First-principles data

Mg5 S4 Te1 (I4/m) by LDA => V/N 19.0 Å^3/atom
IrCu2Al3 intermetallic (Fmm2) by r²SCAN => V/N 13.7 Å^3/atom
BiMnS3 (bismuth manganese sulfide) (C2/m) by rev-vdW-DF2 => V/N 21.6 Å^3/atom
B-type Sc2O3 (C2/m), +3% uniaxial strain along [001] by rigid-ion Morse (force field) => V/N 11.5 Å^3/atom [experimental value: unstrained Sc2O3 (Ia-3): volume = 11.96 Å³/atom (diffraction)]
InGaP2 (P3m1), +2% uniaxial strain along [0001] by PBEsol => V/N 22.9 Å^3/atom
Cu3In2AlO6 (copper indium aluminum oxide) (C2/m) by PBE => V/N 12.8 Å^3/atom
C2 Si1 V1 (P63mc) by SevenNet-l3i5 (machine-learned potential) => V/N 10.8 Å^3/atom
Ge3Si3N8 (P-6), +2% uniaxial strain along [0001] by PET-OMat-S (machine-learned potential) => V/N 11.8 Å^3/atom
S1 Sn2 Te1 (Cm) by PBEsol => V/N 27.1 Å^3/atom
Zr3Mn3Bi2 intermetallic (R32), ferromagnetic by PBE => V/N 19.9 Å^3/atom
S7 Se1 Ta1 W3 (P3m1), under biaxial strain of +3% in the (0001) plane by GFN1-xTB (tight binding) => V/N 18.1 Å^3/atom
gamma-zirconium monohydride (P42/mmc) by PBE => V/N 13.1 Å^3/atom [experimental value: volume = 13.01 Å³/atom (diffraction)]
As1 In2 P1 (P-4m2) by PBE => V/N 28.0 Å^3/atom
orthorhombic plumbous chloride, under biaxial strain of +1.5% in the (001) plane by r²SCAN => V/N 27.1 Å^3/atom [experimental value: unstrained PbCl2 (Pnma): volume = 25.91 Å³/atom (diffraction)]
ditantalum pentoxide (Ta2O5) (Cm) by r²SCAN => V/N 12.9 Å^3/atom [experimental value: Ta2O5 (Pmmm): volume = 12.73 Å³/atom (diffraction)]
SiC (P3m1) by SevenNet-0 (machine-learned potential) => V/N 10.5 Å^3/atom [experimental value: SiC (R3m): volume = 10.36 Å³/atom (diffraction)]